Q: What does PET-OMAD-S+D3(BJ) (machine-learned potential) give for KNaCu2Se2 in P-3m1 (-2% biaxial strain in the (0001) plane) (remark: without LO-TO splitting)?
A: The highest optical phonon frequency at Γ is 259 cm-1.

Task: estimate the DFT (LDA) result for ZrNbS3Te in P3m1.
Answer: density of states within about 0.2 eV of the Fermi energy 0.620 states/eV per atom

Task: estimate the DFT-PBEsol result for HfPbGe2O8 in Pmmm.
Answer: polycrystalline transverse sound velocity 3.372 km s⁻¹ and θ_D^el 499.4 K

Q: What does rVV10 give for Ti2InZn in P4/mmm?
A: The cell volume per atom is 17.5 A^3/atom.

Task: estimate the DFT-PBEsol result for MoSbAs in C2/m.
Answer: ΔH_f -0.07 eV/atom

Task: estimate the hybrid DFT (HSE06) result for tellurium(IV) oxide in C2 (pressurized to 3 GPa).
Answer: cell volume per atom 14.6 A^3/atom
Experiment gives TeO2 (P41212) at ambient pressure a volume of 14.70 Å³/atom (diffraction).

Q: What does TPSSh give for stannite-type copper cadmium tin selenide?
A: The theoretical band gap is 0.32 eV.
When it is measured, the band gap is 0.94 eV (stannite, 300 K, direct, average or recommended value).

Task: estimate the DFT (r2SCAN) result for NiZnAs in F-43m.
Answer: cell volume per atom 14.7 A^3/atom

Task: estimate the DFT-PBEsol result for Pt3Al in P-6m2.
Answer: cell volume per atom 14.8 A^3/atom

Q: What does DFT (r2SCAN) give for A15 vanadium-gallium in Pm-3n ((001) in-plane biaxial strain of +3%)?
A: The cell volume per atom is 13.8 A^3/atom.

Task: estimate the HISS result for Cd4SSe2Te in Pmm2.
Answer: theoretical band gap 1.72 eV

Q: What does PET-OMAD-S (machine-learned potential) give for MgAg2Se4 in I41/a?
A: The ΔH_f is -0.25 eV/atom.

Q: What does DFT (LDA) give for AsSeCl in P3m1 (+3% biaxial (0001) strain at constant perpendicular cell length) (remark: without LO-TO splitting)?
A: The highest optical phonon frequency at Γ is 262 cm-1.

Task: estimate the HISS result for LaMg3 in P6_3/mmc.
Answer: density of states within about 0.2 eV of the Fermi energy 0.738 states/eV per atom

Q: What does DFT-PBEsol give for K5AuI2Br2 in Cm?
A: The mean electronic dielectric constant ε_∞ is 3.018 and the isotropically averaged refractive index n(λ → ∞) is 1.737.

Q: What does hybrid DFT (HSE06) give for Mg2La2Ag3AuAl2 in C2?
A: The ΔH_f is -0.39 eV/atom.

Q: What does SevenNet-0 (machine-learned potential) give for Zn2AlGa3O8 in R-3m?
A: The cell volume per atom is 10.5 A^3/atom.

Task: estimate the DFT-PBEsol result for SnHfF6 in Fm-3m (remark: without LO-TO splitting).
Answer: highest optical phonon frequency at Γ 621 cm-1

Task: estimate the CAM-B3LYP result for MnBeZn2O4 in I-42m (-0.8% [110] uniaxial strain).
Answer: cell volume per atom 10.6 A^3/atom

Q: What does DFT (r2SCAN) give for anti-K2NiF4-type Sr4Sb2O?
A: The electron effective mass is 0.24 m_e.

Task: estimate the r2SCAN+SOC result for Cd2GaAl in C2/m.
Answer: density of states within about 0.2 eV of the Fermi energy 0.322 states/eV per atom and avg. Fermi velocity v_F 13.26 10⁵ m/s

Q: What does DFT-PBEsol give for SrLiSF in P4/nmm (remark: doubtful)?
A: The m_h* (harmonic average over directions) is 0.914 m_e.

Task: estimate the DFT (r2SCAN) result for TiNiAl2 in P4/mmm.
Answer: intrinsic resistivity at 300 K 13.3 μΩ cm

Task: estimate the DFT-PBEsol result for HfTaPdSb3 in I2_12_12_1.
Answer: bulk modulus B_0 128 GPa

Task: estimate the r2SCAN0 result for 3R-tungsten(IV) sulfide (+0.5% [11-20] uniaxial strain).
Answer: theoretical band gap 2.31 eV
When unstrained WS2 (3R, R3m) is measured, the optical gap is 2.07 eV.

Q: What does DFT-PBEsol give for PbCuAgGeS3Se in P1?
A: The polycrystalline transverse sound velocity is 1.645 km s⁻¹ and the θ_D^el is 195.3 K.

Task: estimate the r2SCAN+rVV10 result for Rb2GeF4Br2 in I4/mmm ((100) in-plane biaxial strain of +2.25%).
Answer: strain energy 2.885 meV/atom and average in-plane stress (tensile positive) 0.812 GPa

Q: What does DFT (r2SCAN) give for CdAlNO in Pmc2_1 (using the ZnAlNO cell parameters)?
A: The avg. NN distance r_NN is 1.837 angstrom and the average Cd-site bond length (4 nearest neighbors) is 2.133 angstrom.

Task: estimate the AM05 result for Sc2NiAs in Amm2.
Answer: ΔH_f -0.92 eV/atom

Q: What does PET-MAD-S 1.6+D3(BJ) (machine-learned potential) give for Ga4AlP5 in R3m (remark: without LO-TO splitting)?
A: The highest optical phonon frequency at Γ is 464 cm-1.

Q: What does DFT (r2SCAN) give for Rb2ZnO2 in I4/mmm?
A: The electron effective mass is 0.57 m_e.

Task: estimate the DFT-PBEsol result for Zn5Sn3Se8 in R-3m.
Answer: density of states within about 0.4 eV of the Fermi energy 0.174 states/eV per atom